First-principles data

[LDA] ScZrIn (space group P6₃/mmc, hexagonal): DOS near E_F (about ±0.4 eV) = 1.237 states/eV per atom
[HSE06] CdZn₂Te₃(100) surface (space group Cmc2₁, orthorhombic), 13.1 Å thick film: surface energy per unit area = 0.22 J m⁻²
[PBEsol] V₈Pt (space group I4/mmm, tetragonal): frequency of the lowest Γ-point optical mode (negative values denote imaginary frequencies) = 129.7 1/cm
[HSEsol] Ti₂RuPt₅ (space group Pbam, orthorhombic): DOS near E_F (about ±0.4 eV) = 0.407 states/eV per atom
[r2SCAN] Cs2IrCl4Br2 (space group I4/mmm): enthalpy of formation = -1.41 eV/atom
[r²SCAN+D3(BJ)-ATM] Au₃Ag₇Al (space group P3, trigonal), neutral gold vacancy defect, 33 atoms per supercell, pure elements as reference: formation enthalpy = 1.09 eV
[HSE06] SrMnNiGe2 (space group I-4m2): theoretical band gap = 0.00 eV
[PBEsol] InGaP₂ (space group Cm, monoclinic): cell volume per atom = 22.6 A^3/atom
[HISS] TlFeBr₃(010) surface (space group Pnma, orthorhombic), 5.7 Å thick film: theoretical band gap = 3.24 eV
[HSE06] MoAl₅ (space group R32, rhombohedral): cell volume per atom = 15.2 A^3/atom [measured: MoAl5 (R-3c): volume 15.47 Å³/atom (diffraction)]
[PET-OMat-S+D3(BJ) (machine-learned potential)] CdSnPAs (space group P1, triclinic), phosphorus-site sulfur, 1 out of 10: substitution energy E_sub = -0.62 eV
[r2SCAN] HfTi₂VO₈ (space group Cm, monoclinic): unit cell dimension a = 12.34 Å, lattice parameter b = 3.822 Å, cell length c = 6.598 Å
[HSE06] rock-salt InP (space group Fm-3m, cubic), indium-site iridium, with 6.25% iridium: DOS near E_F (about ±0.4 eV) = 0.340 states/eV per atom
[mBEEF] chalcopyrite AgGaS₂, silver-site vanadium, 1 out of 8 (remark: doubtful: it includes the strain energy of another functional's geometry): substitution energy E_sub = 0.29 eV
[HSE06] InAl₅Sb₆ (space group Pm, monoclinic): theoretical largest energy gap near the Fermi level = 1.647 eV, theoretical HOMO-LUMO gap = 1.647 eV
[MACE-MPA-0 (machine-learned potential)] UPtAl (space group P-62m), (10-10) surface, 5.9 Å film: surface energy per unit area = 1.55 J m⁻²